{"compound": "In8Te3Se4S", "space_group": "P3m1", "system": "P substituting for Se (site 3 of 4), 1 in 12", "method": "SCAN+rVV10", "remark": "doubtful: the moment doesn't fit the electron count, so bands are partly filled on this k-mesh", "calculated largest energy gap near the Fermi level [eV]": 0.360, "calculated HOMO-LUMO gap [eV]": 0.000}
{"compound": "rhombohedral Bi₆O₈S", "space_group": "R3̄", "system": "substitutional Ge impurity at the Bi site, doped with 16.7% germanium", "method": "HSE06", "calculated largest energy gap near the Fermi level [eV]": 2.668, "calculated HOMO-LUMO gap [eV]": 0.000}
{"compound": "orthorhombic Ba₃SrO₄", "space_group": "Cmmm", "system": "substitutional S impurity at the O site (next to 4 Ba and 2 Sr), doped with 25% sulfur", "method": "LMBJ", "calculated largest energy gap near the Fermi level [eV]": 3.739, "calculated HOMO-LUMO gap [eV]": 3.739}
{"compound": "Ga7AlSe8", "space_group": "P3m1", "system": "neutral Ga vacancy (site 7 of 7), 48-atom cell", "method": "HSE06+D3(BJ)", "calculated largest energy gap near the Fermi level [eV]": 0.692, "calculated HOMO-LUMO gap [eV]": 0.000}
{"compound": "Cd4S3Te", "space_group": "Pm", "system": "neutral Cd vacancy (site 2 of 4), 32-atom cell", "method": "HSE06", "remark": "doubtful: the moment doesn't fit the electron count, so bands are partly filled on this k-mesh", "calculated largest energy gap near the Fermi level [eV]": 1.297, "calculated HOMO-LUMO gap [eV]": 0.000, "net spin magnetic moment per cell [μ_B]": 1.5, "highest spin magnetic moment among all atomic sites [μ_B]": 0.215}
{"compound": "rhombohedral Sc₄InAl₃N₈", "space_group": "R3m", "system": "substitutional Mg impurity at the Sc site (site 2 of 4), doped with 25% magnesium", "method": "r2SCAN", "calculated largest energy gap near the Fermi level [eV]": 1.601, "calculated HOMO-LUMO gap [eV]": 0.000}
{"compound": "HgCoC4N4S4", "space_group": "I-4", "method": "HSE06", "calculated largest energy gap near the Fermi level [eV]": 3.381, "calculated HOMO-LUMO gap [eV]": 3.381, "highest spin magnetic moment among all atomic sites [μ_B]": 2.662}
{"compound": "monoclinic Mg₃Cd₃Zn₂O₈", "space_group": "C2/m", "method": "LDA", "calculated largest energy gap near the Fermi level [eV]": 1.083, "calculated HOMO-LUMO gap [eV]": 1.083}
{"compound": "hexagonal MgZnSSe", "space_group": "P6₃mc", "system": "neutral vacant S site, calculated in a cell of 32 atoms", "method": "DD-RSH-CAM", "calculated largest energy gap near the Fermi level [eV]": 3.076, "calculated HOMO-LUMO gap [eV]": 3.076}
{"compound": "Na2MgC2O6", "space_group": "R-3", "system": "Ga substituting for C, 1 in 8", "method": "r2SCAN", "calculated largest energy gap near the Fermi level [eV]": 5.057, "calculated HOMO-LUMO gap [eV]": 0.000}
{"compound": "orthorhombic YLuS₃", "space_group": "Cmcm", "system": "neutral He interstitial, calculated in a cell of 30 atoms", "method": "HSE06", "calculated largest energy gap near the Fermi level [eV]": 1.589, "calculated HOMO-LUMO gap [eV]": 1.589}
{"compound": "NaInSi₂O₆ pyroxene", "system": "substitutional Al impurity at the Si site, 1 in every 8 substituted", "method": "HSE06", "calculated largest energy gap near the Fermi level [eV]": 3.412, "calculated HOMO-LUMO gap [eV]": 2.057, "net spin magnetic moment per cell [μ_B]": 1, "highest spin magnetic moment among all atomic sites [μ_B]": 0.770}
{"compound": "tetragonal SrCuSF", "space_group": "P4/nmm", "system": "substitutional Se impurity at the F site, 1 in every 8 substituted", "method": "HSE06", "calculated largest energy gap near the Fermi level [eV]": 2.386, "calculated HOMO-LUMO gap [eV]": 0.000, "experimental value": "undoped SrCuSF (P4/nmm): band gap = 3.1 eV"}
{"compound": "In7As4Sb3", "space_group": "R3", "method": "HSE06", "calculated largest energy gap near the Fermi level [eV]": 0.272, "calculated HOMO-LUMO gap [eV]": 0.272}
{"compound": "monoclinic Cs₂GeSb₂", "space_group": "C2/c", "system": "substitutional Sn impurity at the Ge site, 1 in every 6 substituted", "method": "r2SCAN", "calculated largest energy gap near the Fermi level [eV]": 0.707, "calculated HOMO-LUMO gap [eV]": 0.707}
{"compound": "BiNbO4", "space_group": "P-1", "method": "r²SCANh", "calculated largest energy gap near the Fermi level [eV]": 3.820, "calculated HOMO-LUMO gap [eV]": 3.820, "experimental value": "band gap = 3.36 eV (powder, diffuse reflectance)"}